Calculated properties

When unstrained BN (hexagonal, P63/mmc) is measured, the band gap is 6.0 eV (direct). With rev-vdW-DF2, we obtain for h-BN (space group P63/mmc) (-3% biaxial strain in the (0001) plane) a computed band gap of 3.73 eV.

Calculations on ordered W0.5Mo0.5O3 (space group Cmm2, No. 35) (uniaxial [100] strain of +1%) with PBE yield a lattice constant a of 10.91 Å, a lattice constant b of 10.82 Å, a lattice constant c of 3.917 Å, a density of 5.396 g/cm³, a mean distance to the nearest neighbour of 1.786 Å and a shortest distance from O to its first shell of neighbours of 1.742 Å.

With r2SCAN, we obtain for In2NSb (space group R3m) (+1.5% uniaxial strain along [11-20]) a mean transverse strain of -0.508 %.

Measurements on GaN (P63mc) find a volume of 11.52 Å³/atom (diffraction). Calculations on GaN (space group P6_3/mmc, No. 194) with GFN1-xTB (tight binding) yield a volume of 11.3 Å³ per atom.

With PBEsol, we obtain for In2HfSiO7 (space group Cm, No. 8) an electron effective mass of 0.41 electron masses.

Calculations on ordered GaP0.375As0.625 (space group P2, No. 3) with r2SCAN yield a volume of 21.8 Å³ per atom.

Calculations on ZrV4N5 (space group R-3m) (on the lattice of ZrTi4N5) with r2SCAN yield a density of states within about 0.2 eV of the Fermi level of 0.759 states/eV per atom.

Calculations on In3P2As (space group P3m1, No. 156) with MS2 yield a computed smallest direct gap of 0.577 eV.

Experimentally, unstrained Ni3Fe (Pm-3m) has a volume of 11.14 Å³/atom (diffraction). With rev-vdW-DF2, we obtain for L12 Ni3Fe (space group Pm-3m) (+2% biaxial strain in the (001) plane) a volume of 11.0 Å³ per atom.

With PET-OMAD-S (machine-learned potential), we obtain for NaCsTe (space group P4/nmm) a volume of 41.6 Å³ per atom.

When unstrained K3Au3Sb2 (R-3m) is measured, the volume is 29.83 Å³/atom (diffraction). Calculations on K3Au3Sb2 (space group R-3m, No. 166) (uniaxial [0001] strain of -1.5%) with PBE yield a volume of 31.8 Å³ per atom.

Experimentally, BaTiO3 (Pm-3m) has a band gap of 3.41 eV (thermal gap from high-temperature equilibrium conductivity (above 600 C), conductivity minimum vs PO2). With GW (G0W0@LDA), we obtain for cubic BaTiO3 (space group Pm-3m, No. 221) a computed band gap of 3.00 eV.

With PBEsol, we obtain for ordered Ge1.5Si1.5N4 (space group P3, No. 143) (+3% equibiaxial strain in (11-20), other strain components zero) a mean distance to the nearest neighbour of 1.797 Å, a shortest distance from Si to its first shell of neighbours of 1.762 Å and a longest distance from Si to its first shell of neighbours of 1.802 Å.

Calculations on TiPdTe4 (space group P2/m) with rVV10 yield a computed band gap of 0.00 eV.

With PBE+D3(BJ), we obtain for Mo4SSe4Te3 (space group P3m1, No. 156) a volume of 21.0 Å³ per atom.

Calculations on TiMoRu6 (space group P-6m2) (+0.8% biaxial strain in the (11-20) plane) with PET-MAD-S 1.6 (machine-learned potential) yield a volume of 14.1 Å³ per atom.

With PBEsol, we obtain for WCoPtNi (space group Pmmm, No. 47) (under biaxial strain of -0.8% in the (001) plane) a volume of 12.6 Å³ per atom.

Calculations on ZrReSe4 (space group P-6m2, No. 187) (uniaxial [11-20] strain of +1.6%) with PBE+D3(BJ) yield a density of states within about 0.2 eV of the Fermi level of 0.590 states/eV per atom, an energy relative to the unstrained cell of 0.224 meV/atom and a uniaxial stress, positive in tension of 0.680 GPa.

Calculations on HgZn5S6 (space group Pm, No. 6) (in the HgZn5Se6 lattice) with PBEsol yield an electron effective mass of 0.10 electron masses.

With PBE, we obtain for KMgAs (space group P4/nmm, No. 129) a lowest optical phonon at the zone centre (negative if imaginary) of 98.50 cm⁻¹.

Calculations on Ge2VSbTe5 (space group P3m1, No. 156) with HSE06 yield a magnetic moment of 0.22 μB per atom.

Calculations on ordered CdS0.1Se0.9 (space group Cm, No. 8) with Stillinger-Weber (force field) yield a lowest optical phonon at the zone centre (negative if imaginary) of 41.75 cm⁻¹.

With PET-OMat-S (machine-learned potential), we obtain for ScAg2 (space group I4/mmm) (+1.5% uniaxial strain along [110]) a volume of 19.2 Å³ per atom.

With PBEsol, we obtain for Ti3AlGe (space group Pm-3m) a density of states within about 0.2 eV of the Fermi level of 0.928 states/eV per atom.